{"formula": "CdGaSbTe", "sg": "Pmn21", "case": "gap: HSE06, wavelength: 589, thickness: 500", "xc": "r2SCAN with independent particles and HSE06's gap", "spread in the absorption edge across light polarizations [eV]": 0.16, "optical absorption coefficient α at 589 nm [per μm]": 13.66, "photovoltaic efficiency limit for an absorber thickness of 500 nm [%]": 27.0, "independent-particle electronic dielectric constant": 10.35}
{"formula": "kotulskite (palladium monotelluride)", "case": "wavelength: 633, thickness: 10", "xc": "PBEsol, for the best-conducting or the mean polarisation", "remark": "above a zero of ε1 at 3.08 eV that is too damped to count", "energy ħω_pl of the lowest plasma resonance (highest-conductivity or mean polarisation) [eV]": 10.53}
{"formula": "monoclinic CuMnO2", "xc": "an independent-particle absorption spectrum (r2SCAN+U)", "photovoltaic efficiency limit for an absorber thickness of 100 nm [%]": 19.0}
{"formula": "Ni3Sb", "sg": "Pmmn", "case": "(100) surface, no spin", "xc": "r2SCAN", "E_vac − EF [eV]": 4.72}
{"formula": "double perovskite Cs2KInF6", "xc": "r2SCAN", "modulus of elasticity in shear [GPa]": 18, "modulus of elasticity in tension [GPa]": 47}
{"formula": "gadolinium scandium oxide", "sg": "P63cm", "xc": "HSE06", "calculated smallest valence-to-conduction band separation at the same k-point [eV]": 4.82, "calculated band gap including spin-orbit coupling [eV]": 4.79}
{"formula": "BaNbS3", "sg": "P63/mmc", "xc": "r2SCAN", "formation enthalpy [eV per atom]": -1.74}
{"formula": "Sc6C2O3", "sg": "C2/m", "xc": "phonons alone in r2SCAN, at 300 K", "r2SCAN electron mean free path at 300 K [nm]": 8.6}
{"formula": "CaMg3Si4O12", "sg": "C2", "xc": "HSE06", "magnetic moment [Bohr magnetons per atom]": 0.00}
{"formula": "antifluorite dimagnesium silicide", "xc": "r2SCAN", "fraction of the positive contribution to thermal expansion canceled by modes with negative Grüneisen parameters at 300 K (r2SCAN) [%]": 0.00, "orientationally averaged coefficient of linear thermal expansion αL at 300 K from fully quasiharmonic r²SCAN calculations [×10⁻⁶ K⁻¹]": 14.5, "experiment": "linear thermal expansion coefficient = 14.8 10⁻⁶/K (CaF2 type)"}
{"formula": "LuYO2(O2)", "sg": "Cm", "xc": "r2SCAN", "lattice thermal conductivity along the most conductive direction at 300 K (BTE, r2SCAN) [W/m·K]": 17.87}
{"formula": "NaSc2AsTe2", "sg": "R-3m", "case": "NSP calculation", "xc": "r2SCAN", "formation enthalpy [eV per atom]": -1.44}
{"formula": "Nb2Mn3Si", "sg": "P63/mmc", "xc": "r2SCAN", "average volume per atom [Å³ per atom]": 13.7}
{"formula": "Hf6C5O", "sg": "C2/m", "xc": "r2SCAN, intrinsic part, bands filled at 300 K", "r²SCAN intrinsic SHC for a spin current polarized along its flow direction [ħ/e S/cm]": 44, "spin-Hall conductivity (SHC) at the r²SCAN level [ħ/e S/cm]": -122}
{"formula": "(110)-oriented FeAl4Si surface", "sg": "I4/mcm", "case": "NSP calculation", "xc": "r2SCAN", "E_vac − EF [eV]": 4.31}
{"formula": "(110)-oriented BaCuTe2 surface", "sg": "P4/nmm", "xc": "r2SCAN", "E_vac − EF [eV]": 4.78}
{"formula": "YInO3", "sg": "Pnma", "xc": "HSE06", "calculated electronic band gap [eV]": 4.30, "experiment": "YInO3 (P63cm): band gap = 3.8 eV (powder, diffuse reflectance edge)"}
{"formula": "ScNi2Si2", "sg": "I4/mmm", "xc": "r2SCAN", "magnetic moment [Bohr magnetons per atom]": 0.00}
{"formula": "(0001)-oriented La2Pt3Ge surface", "sg": "R-3m", "xc": "r2SCAN", "E_vac − EF [eV]": 2.31}
{"formula": "RbAlP", "sg": "C2/m", "xc": "HSE06", "calculated electronic band gap [eV]": 1.19}
{"formula": "CaNb2O4", "sg": "Pbcn", "xc": "r2SCAN", "magnetic moment [Bohr magnetons per atom]": 0.00}
{"formula": "Ag2NiMnO4", "sg": "P2/c", "xc": "harmonic phonons (r2SCAN+U, with PBEsol+U's Born charges)", "lowest q = 0 optical phonon wavenumber at the r2SCAN+U level (negative for an unstable mode) [cm^-1]": 83, "ω_max(Γ) (r2SCAN+U, no LO-TO splitting) [cm^-1]": 641, "minimum phonon frequency over cell-doubling q-points calculated with r2SCAN+U (negative values indicate imaginary modes) [cm^-1]": 32, "r2SCAN+U most negative phonon frequency (0 if no imaginary modes) [cm^-1]": 0, "upper limit of the r²SCAN+U phonon spectrum [cm^-1]": 668, "centroid of the r2SCAN+U phonon DOS [cm^-1]": 334}
{"formula": "(110)-oriented NdZnGa3 surface", "sg": "I-4m2", "xc": "r2SCAN", "surface energy per unit area [J m-2]": 0.86}
{"formula": "rock-salt strontium monoxide", "sg": "Fm-3m", "xc": "r2SCAN, from the elastic constants", "polycrystalline longitudinal sound velocity [km/s]": 5.89, "transverse elastic wave velocity vt of the polycrystalline material [km/s]": 3.46, "θD from the elastic constants Cij [K]": 442, "experiment": "longitudinal speed of sound = 5.761 km/s (240 K, Hill average of single-crystal elastic constants), transverse speed of sound = 3.423 km/s (rock salt, single crystal, 298 K, Hill average from single-crystal constants, ultrasonic pulse), Debye temperature = 446 K (rock salt, calorimetric, from very high temperature heat capacity)"}
{"formula": "Y2NiIn8", "sg": "P4/mmm", "xc": "r2SCAN", "electrical resistivity due to phonon scattering at 300 K in the direction of highest conductivity (r²SCAN plus any spin-orbit coupling correction) [μΩ·cm]": 14.30}
{"formula": "NdSb3Te6", "sg": "R-3m", "xc": "HSE06+D3", "formation enthalpy [eV per atom]": -0.48}
{"formula": "SrFeTeO6", "sg": "C2", "xc": "derived from displacements and Berry phases for the dielectric response (r2SCAN)", "lowest IR-active phonon frequency [cm^-1]": 123}
{"formula": "Al5Si", "sg": "P4/mmm", "xc": "r2SCAN", "modulus of elasticity in shear [GPa]": 36, "modulus of elasticity in tension [GPa]": 95}
{"formula": "β-tantalum oxide nitride", "xc": "r2SCAN+rVV10", "modulus of elasticity in shear [GPa]": 144, "modulus of elasticity in tension [GPa]": 372}
{"formula": "TlSbP2S6", "sg": "P21", "xc": "HSE06", "calculated electronic band gap [eV]": 2.63, "experiment": "band gap = 2.34 eV (powder, diffuse reflectance)"}
{"formula": "Na3Pd2O4", "sg": "Cmcm", "xc": "r2SCAN", "formation enthalpy [eV per atom]": -1.11}
{"formula": "SrGaP", "sg": "Cmcm", "case": "temperature: 300, grain: 20", "xc": "Boltzmann equation in the hybrid HSE06", "remark": "without scattering by electrons; metallic, and in good metals electrons carry most of the heat; the lattice part leaves out scattering by electrons, so may be too high", "average κL at 300 K (HSE06, BTE) [W/m·K]": 5.85, "min. principal κL (300 K, BTE, HSE06) [W/m·K]": 4.21, "max/min LTC anisotropy at 300 K (DFT-HSE06 + BTE)": 1.59, "average lattice thermal conductivity at 300 K for a grain size of 20 nm (HSE06) [W/m·K]": 2.33}